DFT results

| formula | symmetry | theory | remark | mean atomic volume [Å^3/atom] | measured |
|---|---|---|---|---|---|
| rubidium strontium bismuth oxide (RbSr₂BiO₅) | Immm | MACE-MPA-0 (machine-learned potential) | - | 17.9 | - |
| intermetallic TmHg | Pm3̄m | SevenNet-0 (machine-learned potential) | - | 24.9 | volume = 23.96 Å³/atom (diffraction) |
| intermetallic Sc₃Co₂RhPt₆ | C2/m | HISS | doubtful | 15.3 | - |
| lanthanum aluminum oxide (La₃AlO) | Pm3̄m | MS0 | - | 25.2 | - |
| zinc titanium tin oxide (Zn₂TiSnO₆) | R3 | DFT-LDA | - | 10.5 | - |
| intermetallic Mo₂Ni | I4/mcm | EAM (force field) | - | 14.2 | - |
| Fe3Pt2Ni | P4/mmm | DFT (PBEsol) | - | 12.6 | - |
| intermetallic MnFePtAl₃ | I4/mmm | DFT (PBEsol) | - | 12.6 | - |
| Mg3ZnIn4As4Se4 | R3m | SOGGA | - | 26.7 | - |
| strontium tin oxide (Sr₂SnO₄) | Cmce | rigid-ion Morse (force field) | - | 15.0 | - |
| silver bismuth fluoride (AgBiF₄) | P4/mmm | WC | - | 15.1 | - |
| Fr₅HF₄ | I4/m | HSE06 hybrid DFT | - | 30.7 | - |
| Ba3Sr3Ta2N6 | Pm | DFT (PBEsol) | - | 21.6 | - |
| cesium lead bromide (CsPbBr₃) | Cmcm | r2SCAN meta-GGA | - | 38.8 | CsPbBr3 (Pnma): volume = 39.83 Å³/atom (diffraction) |
| intermetallic CaNi₂In₂ | P1̄ | DFT (PBEsol) | - | 19.6 | - |
| MgHgZn2SeS3 | Cm | SevenNet-l3i5 (machine-learned potential) | - | 23.4 | - |
| Ca4Mg6ZnIn3 | P1 | r2SCAN meta-GGA | - | 26.4 | - |
| Pd₆SeS | Amm2 | HSE06 hybrid DFT | - | 16.1 | - |
| intermetallic Mg₄La₂AuAg | Amm2 | r2SCAN meta-GGA | - | 25.0 | - |
| BaMgS₂O₈ | R3̄ | MACE-MPA-0 (machine-learned potential) | - | 13.2 | - |
| intermetallic Ca₄Ag₂AuBi | R3̄m | r2SCAN meta-GGA | - | 26.0 | - |
| SrHN | I4mm | PET-OMAD-S (machine-learned potential) | - | 13.9 | - |
| intermetallic V₃Rh₇ | C2/m | DFT (PBEsol) | - | 13.3 | - |
| AgCuNiSn | P21/m | MACE-MPA-0 (machine-learned potential) | - | 15.5 | - |
| silver gallium sulfide (AgGaS₂) | P3m1 | TPSS | - | 19.1 | AgGaS2 (I-42d): volume = 21.15 Å³/atom (diffraction) |
| BAl₄PAs₄ | Cm | DFT (PBEsol) | - | 20.6 | - |
| intermetallic AuIn₂ | I4/mcm | r2SCAN meta-GGA | - | 22.2 | AuIn2 (Fm-3m): volume = 22.91 Å³/atom (diffraction) |
| Ba₄In₄As₃P | Pm | DFT (PBEsol) | - | 30.5 | - |
| Nb8Ni | I4/mmm | r2SCAN meta-GGA | - | 17.2 | - |
| intermetallic ZrPd₅In₄ | P4/mmm | PET-OMat-S (machine-learned potential) | - | 18.4 | - |
| niobium telluride (Nb₂Te₃) | C2/m | MACE-MPA-0 (machine-learned potential) | - | 24.5 | - |
| yttrium indium phosphide (Y₂InP) | R3̄m | r2SCAN meta-GGA | - | 26.3 | - |